DFT results

crystal, space group, system, functional, result, expt.
ZnWO4, P2/c, -, DSH, calculated smallest direct gap 5.266 eV, -
Sr4PbSnS6, C2/m, -, DFT-PBEsol, calculated smallest direct gap 1.844 eV, -
C5H9NO3S, P1, at 3 GPa, HSE06+D3(BJ), calculated smallest direct gap 5.587 eV, -
36H-SiC, P3m1, under +2.25% shear between [0001] and [11-20], DFT-HSE06, calculated smallest direct gap 3.867 eV; energy relative to the unstrained cell 2.815 meV/atom; shear stress 3.896 GPa, "unstrained SiC (3C, F-43m): smallest direct gap = 6.0 eV (298 K)"
CrVO4-type GaPO4, Cmcm, -, DD-RSH-CAM, calculated smallest direct gap 7.758 eV, GaPO4 (P3121): band gap = 7.1 eV
P3Cl14Br, I4/m, uniaxial [110] strain of -2%, DFT-HSE06, calculated smallest direct gap 2.893 eV, -
CuNCO, Cm, -, r2SCAN+rVV10, calculated smallest direct gap 2.820 eV, -
AgC4N3, Ima2, -, r2SCAN+D3(BJ), calculated smallest direct gap 3.707 eV, -
VTaIn6O8, Pmm2, biaxially strained by +1.6% in the (001) plane, DFT-PBEsol, calculated smallest direct gap 1.228 eV, -
ZrYNO2, I2_12_12_1, at 8 GPa, DFT-HSE06, calculated smallest direct gap 4.082 eV, -
C12H12Cl4N2Ni, P-1, -, vdW-DF3-opt2, calculated smallest direct gap 0.656 eV, -
AgNCO, P2_1/m, -, HSE06+D3, calculated smallest direct gap 4.650 eV, -